When MnAlSn (Pnma) is calculated with SCAN, the calculated band gap is 0.82 eV.
When Ti3S5Se (P3m1) is calculated with GGA-PBEsol, the calculated band gap is 0.00 eV.
We ran r²SCAN on Ga2NAs (P-4m2) (remark: doubtful: the gap is so narrow that the bands may be crossed or inverted) and found that its calculated band gap is 0.14 eV.
When BaSbO3 (R-3) (using the BaBiO3 cell parameters) is calculated with HSE12s, the calculated band gap is 1.62 eV. When unstrained BaSbO3 (breathing-distorted cubic perovskite, Fm-3m) is measured, the smallest direct gap is 2.54 eV (powder, 300 K, diffuse reflectance spectroscopy).
We ran HSE on ordered MgS0.5Te0.5 (I-42d) and found that its calculated band gap is 3.35 eV.
We ran r2SCAN0 on CaHgI2 (R-3m) (+4.5% biaxial strain in the (11-20) plane) and found that its calculated band gap is 5.20 eV.
When Cd3SeC3 (P-6m2) (on the lattice of Ca3SeC3) is calculated with HSE, the calculated band gap is 0.00 eV.
When ordered AlP0.25As0.5Sb0.25 (P-42m) is calculated with GGA-PBEsol, the calculated band gap is 0.54 eV.
We ran DFT-LDA on BaSrPt2O6 (Amm2) (on the lattice of BaCaPt2O6) and found that its calculated band gap is 0.72 eV.
When CdSO4 (Cmcm) is calculated with MN15, the calculated band gap is 7.43 eV.
We ran HSE on Au8Sn (I4/mmm) and found that its calculated band gap is 0.00 eV.
When Mg3VRh4 (R-3m) is calculated with r²SCAN, the calculated band gap is 0.00 eV.
We ran PBE0 on half-Heusler VRuSb and found that its calculated band gap is 1.86 eV.
When zinc blende BeS (biaxially strained by +1% in the (110) plane) is calculated with HSE, the calculated band gap is 4.01 eV. Measurements on unstrained BeS (F-43m) find a band gap of 5.5 eV.
When SrMg2Cu (R3m) (using the SrMg2Pt cell parameters) is calculated with HSE, the calculated band gap is 0.00 eV.
We ran HSE on SrBaAsCl (R3m) and found that its calculated band gap is 1.94 eV.